DFT results

Within DFT-r2SCAN, Mn₄SnC₂As (space group P6̄m2, No. 187) (remark: not the ground state) is found to have a DOS within ~0.2 eV of E_F of 0.464 states/eV per atom, a spin polarization P close to the Fermi level of -4.28 % and a max. atomic spin moment m_s of 2.641 μB.
Within vdW-DF2, hafnium indium carbide MAX phase (space group P6₃/mmc, No. 194) (uniaxially strained by -2% along [11̄00]) is found to have a DOS within ~0.2 eV of E_F of 0.255 states/eV per atom.
Co₂CuAl₄ (space group C2/m, No. 12) was studied in MS-B86bl, where its DOS within ~0.2 eV of E_F equals 0.547 states/eV per atom, its spin polarization P close to the Fermi level equals -40.58 % and its max. atomic spin moment m_s equals 1.042 μB.
Zr₅WZn₂ (space group I4/mmm, No. 139) (in the unit cell of Ti₅WZn₂) was studied in MS-B86bl, where its DOS within ~0.2 eV of E_F equals 0.802 states/eV per atom.
ScPtAuCu (space group Pmmm) (+2.25% biaxial strain in the (001) plane, other dimensions held) was studied in LAK, where its DOS within ~0.2 eV of E_F equals 0.626 states/eV per atom and its mean Fermi speed equals 4.314 10⁵ m/s.
Ba₃Sr₅Mg (space group Imm2, No. 44) ((010) biaxial strain, ε_∥ = +1.5%, ε_⊥ = 0) was studied in DFT-PBEsol, where its DOS within ~0.2 eV of E_F equals 1.105 states/eV per atom, its strain energy E_s equals 1.741 meV/atom and its average in-plane normal stress (+ tensile, − compressive) equals 0.388 GPa.
Nb₈Mn (space group I4/mmm, No. 139) was studied in DFT-PBEsol, where its DOS within ~0.2 eV of E_F equals 1.156 states/eV per atom.
YbPd₂ (space group Fd3̄m, No. 227) was studied in v2-sregTM, where its DOS within ~0.2 eV of E_F equals 0.611 states/eV per atom.
Sr₂RuAuZn₆ (space group C2/m, No. 12) was studied in DFT-r2SCAN, where its DOS within ~0.2 eV of E_F equals 0.340 states/eV per atom.
Ge₄SiC (space group P3m1, No. 156) (pressure: 15 GPa) was studied in GFN1-xTB (tight binding), where its DOS within ~0.2 eV of E_F equals 0.163 states/eV per atom.
Within HSE12s, B20-type manganese monogermanide (uniaxially strained by -3% along [001]) is found to have a DOS within ~0.2 eV of E_F of 0.412 states/eV per atom, a spin polarization P close to the Fermi level of -50.95 % and a max. atomic spin moment m_s of 3.518 μB. Measurements on unstrained MnGe (B20, P213) find an ordered moment of 1.81 μB (for Mn, neutron powder diffraction).
Sc₂CoCGe (space group C2/m, No. 12) was studied in DFT-HSE06, where its DOS within ~0.2 eV of E_F equals 0.389 states/eV per atom.
BiTaSe₄ (space group C2/m, No. 12) (in the unit cell of BiTaS₄) was studied in MS0, where its DOS within ~0.2 eV of E_F equals 0.187 states/eV per atom.
Within optPBE-vdW, FeB-type manganese monoboride (uniaxially strained by -1.5% along [010]) is found to have a DOS within ~0.2 eV of E_F of 0.629 states/eV per atom, a spin polarization P close to the Fermi level of 32.97 % and a max. atomic spin moment m_s of 1.819 μB.
Within DFT-PBEsol, Fe₅Ir₄ (space group I4/mmm, No. 139) ([110]–[001] shear strain: +3.6%) (remark: not the ground state) is found to have a DOS within ~0.2 eV of E_F of 1.345 states/eV per atom, a spin polarization P close to the Fermi level of 5.57 %, a max. atomic spin moment m_s of 1.955 μB, a strain energy E_s of 10.04 meV/atom and a shearing stress (τ) of 7.227 GPa.
Ti2Rh (space group I4/mmm) (+1.5% uniaxial strain along [001]) was studied in DFT-PBEsol, where its DOS within ~0.2 eV of E_F equals 0.458 states/eV per atom, its mean Fermi speed equals 4.256 10⁵ m/s, its strain energy E_s equals 1.749 meV/atom and its uniaxial stress (tension positive) equals 2.537 GPa.
Within DFT-PBEsol, CrFe₅Al₄ (space group P4/mmm, No. 123) (uniaxially strained by +2.25% along [001]) (remark: doubtful) is found to have a DOS within ~0.2 eV of E_F of 1.020 states/eV per atom and a spin polarization P close to the Fermi level of -50.60 %.
Within OFR2, TaCo₂ (space group Fd3̄m, No. 227) (FM) is found to have a DOS within ~0.2 eV of E_F of 1.303 states/eV per atom, a spin polarization P close to the Fermi level of -22.97 % and a max. atomic spin moment m_s of 0.349 μB.
Sc₂Au₂Zn₃ (space group C2/m, No. 12) (+1.2% (100) biaxial strain) was studied in DFT-PBEsol, where its DOS within ~0.2 eV of E_F equals 0.499 states/eV per atom, its strain energy E_s equals 1.940 meV/atom and its average in-plane normal stress (+ tensile, − compressive) equals 1.659 GPa.
Within AM05, NiCuAl₂ (space group Imm2, No. 44) (+3% (001) biaxial strain) is found to have a DOS within ~0.2 eV of E_F of 0.398 states/eV per atom and a mean Fermi speed of 6.364 10⁵ m/s.
Within DFT (LDA), ZnS (space group Pm-3m) is found to have a DOS within ~0.2 eV of E_F of 0.596 states/eV per atom and a mean Fermi speed of 6.483 10⁵ m/s.
Within MS2, CoPtCu₃Al₃ (space group P4mm, No. 99) is found to have a DOS within ~0.2 eV of E_F of 0.265 states/eV per atom, a spin polarization P close to the Fermi level of 12.45 % and a max. atomic spin moment m_s of 0.850 μB.
VTi₂S₂Se₄ (space group P3m1, No. 156) (in the unit cell of TaTi₂S₂Se₄) was studied in r²SCAN+D3(BJ), where its DOS within ~0.2 eV of E_F equals 0.128 states/eV per atom, its spin polarization P close to the Fermi level equals 55.20 % and its max. atomic spin moment m_s equals 1.218 μB.
HfZrSnSe6 (space group P3m1) (at 1 GPa) was studied in SCAN, where its DOS within ~0.2 eV of E_F equals 0.355 states/eV per atom.